monoclinic MgAgF$_{4}$ (space group No. 14), (001)-oriented surface, 5.4 Å thick film
functional: DFT-r2SCAN
calculated electronic band gap: 0.00 eV

tetragonal CaYPt$_{2}$ (space group No. 123), (110)-oriented surface, 4.9 Å thick film
functional: DFT-HSE06
calculated electronic band gap: 0.00 eV

tetragonal Y$_{3}$NbRu$_{4}$ (space group No. 123)
functional: DFT-r2SCAN
calculated electronic band gap: 0.00 eV

tetragonal RbCl$_{2}$F (space group No. 123), (110)-oriented surface, 14.0 Å thick film
functional: EV93
calculated electronic band gap: 2.82 eV

Cu2AlFeS4 (space group I-4)
functional: DFT-HSE06
remark: doubtful
calculated electronic band gap: 1.09 eV

monoclinic La$_{3}$NPBi (space group No. 11), (010)-oriented surface, 4.3 Å thick film
functional: DFT-HSE06
calculated electronic band gap: 0.80 eV

Pb4SnSe2Te3 (space group I4mm)
functional: DFT-HSE06
calculated electronic band gap: 0.46 eV

cubic Sr$_{2}$UNiO$_{6}$ (space group No. 225)
functional: HISS
calculated electronic band gap: 4.17 eV

monoclinic FeNb$_{2}$Te$_{5}$S (space group No. 8)
functional: DFT-HSE06
calculated electronic band gap: 0.00 eV

LaScO3 (space group P21/m), (001) surface, 19.2 Å film
functional: DFT-HSE06
calculated electronic band gap: 4.83 eV
experimental value: bulk LaScO3 (Pnma): band gap = 6.0 eV (onset of optical conductivity)

tetragonal GeSc$_{2}$Te$_{4}$ (space group No. 119), (100)-oriented surface, 5.9 Å thick film
functional: DFT-HSE06
calculated electronic band gap: 1.42 eV

orthorhombic BaSrSi$_{3}$ (space group No. 38)
functional: DFT-HSE06
calculated electronic band gap: 0.00 eV

triclinic Ni$_{6}$AgCu (space group No. 2)
functional: N12
calculated electronic band gap: 0.00 eV

tetragonal Cs$_{2}$GeF$_{2}$Cl$_{4}$ (space group No. 139)
functional: DFT (LDA)
calculated electronic band gap: 3.12 eV

tetragonal Np$_{2}$Rh$_{2}$In (space group No. 127)
functional: DFT-HSE06
calculated electronic band gap: 0.00 eV

orthorhombic KAuO$_{2}$ (space group No. 63)
functional: TASK
calculated electronic band gap: 2.28 eV

hexagonal MoRu$_{2}$Co (space group No. 187), (11-20)-oriented surface, 5.4 Å thick film
functional: PBEsol+DMFT
calculated electronic band gap: 0.00 eV

orthorhombic Lu$_{2}$Sc$_{2}$CS$_{3}$ (space group No. 65)
functional: TM
calculated electronic band gap: 0.00 eV

orthorhombic Zr$_{3}$CAs (space group No. 63), (110)-oriented surface, 13.3 Å thick film
functional: r2SCAN+rVV10
calculated electronic band gap: 0.00 eV

orthorhombic Pd$_{2}$Se$_{3}$ (space group No. 63), 2D slab, 2 monolayers
functional: GW (G₀W₀@r2SCAN)
calculated electronic band gap: 0.99 eV

WMoCr, (100) film, about 9 Å thick (on the ordered crystal's own axes), with V for the outermost Cr
functional: DFT-HSE06
calculated electronic band gap: 0.00 eV

orthorhombic K$_{2}$AuCoO$_{4}$ (space group No. 38), (010)-oriented surface, 11.1 Å thick film
functional: HISS
calculated electronic band gap: 3.75 eV

orthorhombic Ti$_{6}$Co$_{5}$Cu (space group No. 71)
functional: DFT-r2SCAN
calculated electronic band gap: 0.00 eV

HgZn2O3 (space group Fdd2), (010) surface, 5.1 Å film
functional: DFT-PBEsol
calculated electronic band gap: 1.72 eV